DFT results

Formula & Symmetry & System & Functional & Remark & Atomic volume [Å³ per atom] & experimental value \\
\hline
2H delafossite AlCuO$_2$ & - & - & rigid-ion Morse (force field) & - & 9.8 & volume 9.99 Å³/atom (diffraction) \\
Al$_2$AsGaLa$_2$ & Imm2, No. 44 & +0.8% biaxial strain in the (001) plane & DFT-PBEsol & - & 23.3 & - \\
AlCr$_2$O$_4$ & I4$_1$/amd, No. 141 & - & PET-OMat-S (machine-learned potential) & doubtful & 10.5 & - \\
Mg$_2$STe$_3$Zn$_2$ & Pm, No. 6 & +0.8% biaxial strain in the (001) plane & PET-OMAD-S (machine-learned potential) & - & 28.2 & - \\
SiSn & R3m, No. 160 & -2.25% uniaxial strain along [11-20] & DFT-PBE & - & 27.6 & - \\
AlPb2NbO6 & Pmm2 & - & DFT (r2SCAN) & - & 12.3 & - \\
BGaS$_2$ & P$\bar{6}$m2, No. 187 & +2.4% biaxial strain in the (0001) plane & rev-vdW-DF2 & - & 18.0 & - \\
CuInSSe & I2$_1$2$_1$2$_1$, No. 24 & -3% biaxial strain in the (001) plane & MACE-MPA-0 (machine-learned potential) & - & 23.1 & - \\